DFT results

Within M11, Yb<sub>6</sub>O<sub>6</sub>Se<sub>2</sub>S (space group P-31m, No. 162) is found to have a threshold energy for strong absorption (10 per micrometer) of 9.563 eV, a reflectance R at λ = 589 nm of 9.672 %, a real part of the complex refractive index at 589 nm of 1.903, an extinction coefficient at 589 nm of 0.000, a real part of the complex refractive index at 193 nm of 2.089 and an extinction coefficient at 193 nm of 0.000.
Within HSE06, a cesium-on-potassium substitution (CsK) in KHO (space group P2<sub>1</sub>/c, No. 14) (1-in-24 replacement) (remark: doubtful: the cells may differ in a second way, such as a distortion that only some of them made, so their differences needn't come from the stated change) is found to have a substitutional energy of 0.42 eV.
Zr4PtCu (space group I422) was studied in EAM (force field), where its lowest optical phonon frequency at Γ (imaginary shown as negative) equals 76.61 cm-1.
La<sub>2</sub>Pt<sub>4</sub>Ga<sub>3</sub>Si (space group C222, No. 21) was studied in r2SCAN (remark: doubtful: a reported test of magnetic order or of stability may not show what is said of it), where its lattice parameter a equals 5.941 Å and its b lattice parameter equals 6.434 Å.
Sc<sub>2</sub>CoSi<sub>2</sub> (space group C2/m, No. 12) was studied in MACE-MPA-0 (machine-learned potential), where its enthalpy of formation equals -0.84 eV atom⁻¹.
A neutral P vacancy (site 1 of 2) in Cd2P2O7 (space group P-1) (44-atom cell, from the pure elements) was studied in PBEsol, where its E<sub>f</sub> equals 10.47 eV.
Within PBEsol, Fe<sub>2</sub>Co<sub>3</sub>Ni<sub>3</sub> (space group P-1, No. 2) is found to have a near-Fermi-level density of states (DOS, window half-width ≈ 0.4 eV) of 1.191 states/eV per atom, a spin polarization P close to the Fermi level of -44.68 % and a largest atomic spin magnetic moment of 2.386 μ_B.
HfPt<sub>2</sub> (space group I4/mmm, No. 139) was studied in optB88-vdW (remark: doubtful: it includes the strain energy of another functional's geometry), where its enthalpy of formation equals -1.10 eV atom⁻¹.
The (101) surface of FeCo2Al3 (space group P4/mmm) (5.4 Å film) was studied in r2SCAN, where its net magnetic moment μ equals 0.81 μ_B/atom.
MgHgTeSe (space group Pm, No. 6) was studied in r2SCAN, where its enthalpy of formation equals -0.71 eV atom⁻¹.
The (1 0 0) surface plane of LaInOSe<sub>2</sub> (space group P4/nmm, No. 129) (thickness t = 8.2 Å) was studied in PBEsol, where its conduction band minimum below the vacuum level equals 3.34 eV.
Within r2SCAN, a mercury-on-gallium substitution (HgGa) in Mg<sub>5</sub>GaSn (space group P4/mmm, No. 123) (1-in-8 replacement) is found to have a lattice parameter a of 4.654 Å, a lattice parameter c of 7.145 Å, an avg. dopant–NN distance (8 neighbors) of 2.794 Å and a lattice volume change on a per-atom basis of 0.371 %.
discandium carbide (space group R-3m, No. 166) was studied in PBEsol, where its near-Fermi-level density of states (DOS, window half-width ≈ 0.2 eV) equals 0.842 states/eV per atom and its mean magnitude of the group velocity on the Fermi surface equals 1.857 10⁵ m/s.
Within r²SCAN+SOC, the (11-20) surface plane of MgYAlGe<sub>2</sub> (space group P3m1, No. 156) (thickness t = 4.2 Å) is found to have a conduction band minimum below the vacuum level of 3.46 eV.
Within HSE06, a zinc-on-iron substitution (ZnFe) (site 2 of 2) in MnFe<sub>6</sub>Ge (space group P-6m2, No. 187) (1-in-18 replacement) (remark: doubtful) is found to have a substitutional energy of -0.22 eV.
The (11-20) surface of Ga3AlPSb3 (space group P3m1) (4.2 Å film) was studied in SevenNet-l3i5 (machine-learned potential), where its surface energy per unit area equals 0.39 J/m2.
Within r2SCAN, a scandium-on-tungsten substitution (ScW) in monoclinic tungsten diphosphide (with 8.33% scandium) is found to have a lattice parameter a of 8.554 Å, a b lattice parameter of 3.213 Å, a lattice parameter c of 7.473 Å, an avg. dopant–NN distance (11 neighbors) of 2.753 Å and a lattice volume change on a per-atom basis of 1.565 %.
Within LDA, the (11-20) surface plane of ZrAuIn (space group P6<sub>3</sub>mc, No. 186) (thickness t = 11.4 Å) (remark: doubtful: it includes the strain energy of another functional's geometry) is found to have a surface energy per unit area of 1.83 J/m2.
The neutral selenium self-interstitial (Se<sub>i</sub>) in Cd<sub>3</sub>Zn<sub>3</sub>S<sub>4</sub>Se<sub>2</sub> (space group P1, No. 1) (pure-element reservoirs, 36-atom supercell) was studied in PBEsol+D3 (remark: doubtful: it includes the strain energy of another functional's geometry), where its E<sub>f</sub> equals 1.52 eV.
A copper-on-calcium substitution (CuCa) in calcium tin oxide (space group R-3, No. 148) (1-in-8 replacement) was studied in r2SCAN (remark: doubtful: the run may have ended in a false, metastable or unconverged electronic or spin state), where its calculated maximum gap around the Fermi energy equals 2.235 eV and its calculated occupied-unoccupied gap equals 0.000 eV. In the lab, undoped CaSnO3 (R-3) shows a band gap of 4.4 eV (powder, optical absorption).
Within r²SCAN+D3(BJ), the (1 1 0) surface plane of AgCu<sub>7</sub> (space group P4/mmm, No. 123) (thickness t = 5.5 Å) (remark: doubtful: it includes the strain energy of another functional's geometry) is found to have a surface energy per unit area of 1.99 J/m2.
The (11-20) surface plane of Mn<sub>6</sub>CN<sub>2</sub> (space group P-31m, No. 162) (thickness t = 9.4 Å) was studied in optPBE-vdW, where its electron work function equals 4.05 eV.
Within rev-vdW-DF2, a germanium-on-silicon substitution (GeSi) in TiNb<sub>2</sub>Si<sub>2</sub> (space group P4/mbm, No. 127) (1-in-12 replacement) is found to have a near-Fermi-level density of states (DOS, window half-width ≈ 0.4 eV) of 0.391 states/eV per atom.
The (0 0 1) surface plane of Fe<sub>2</sub>Pd<sub>7</sub> (space group Fmmm, No. 69) (thickness t = 11.6 Å) was studied in r2SCAN, where its mean NN distance equals 2.610 Å, its film thickness (nucleus to nucleus) equals 10.02 Å and its shortest interatomic contact equals 2.560 Å.
Within SOGGA, RuCo<sub>5</sub>Cu<sub>2</sub> (space group P-6m2, No. 187) is found to have a near-Fermi-level density of states (DOS, window half-width ≈ 0.4 eV) of 1.011 states/eV per atom, a spin polarization P close to the Fermi level of -36.36 % and a largest atomic spin magnetic moment of 1.594 μ_B.
Within SOGGA, the (10-10) surface plane of Ca<sub>3</sub>RhIn<sub>3</sub>Ge<sub>2</sub> (space group P-62m, No. 189) (thickness t = 19.0 Å) is found to have a near-Fermi-level density of states (DOS, window half-width ≈ 0.2 eV) of 0.654 states/eV per atom.
Within rigid-ion Morse (force field), the (10-11) surface plane of α-quartz germanium oxide (space group P3<sub>1</sub>21, No. 152) (thickness t = 10.3 Å) is found to have a surface energy per unit area of 1.67 J/m2.
Within r²SCAN+SOC, a neutral tantalum vacancy (VTa) in TaNb<sub>4</sub>Ga<sub>3</sub> (space group C2/c, No. 15) (pure-element reservoirs, 32-atom supercell) (remark: doubtful: it includes the strain energy of another functional's geometry) is found to have an E<sub>f</sub> of 2.45 eV.
As substituting for Ge (site 2 of 4) in Sc2Nb3Ge3 (space group Amm2) (1 in 12) was studied in rev-vdW-DF2 (remark: doubtful: it includes the strain energy of another functional's geometry), where its substitutional energy equals -0.38 eV.
Ba<sub>3</sub>SiS<sub>3</sub>O<sub>2</sub> (space group Cmm2, No. 35) was studied in TASK, where its threshold energy for strong absorption (10 per micrometer) equals 4.931 eV, its reflectance R at λ = 589 nm equals 9.862 %, its real part of the complex refractive index at 589 nm equals 1.916, its extinction coefficient at 589 nm equals 0.000, its real part of the complex refractive index at 193 nm equals 2.290 and its extinction coefficient at 193 nm equals 0.557.
Within r2SCAN, CaMg<sub>2</sub>S<sub>3</sub> (space group P-3m1, No. 164) is found to have a cell volume per atom of 19.4 Å^3/atom.
A (010) thin film of Ca<sub>3</sub>Pd (approximately 10 Å thick) was studied in r2SCAN, where its electron work function equals 2.71 eV.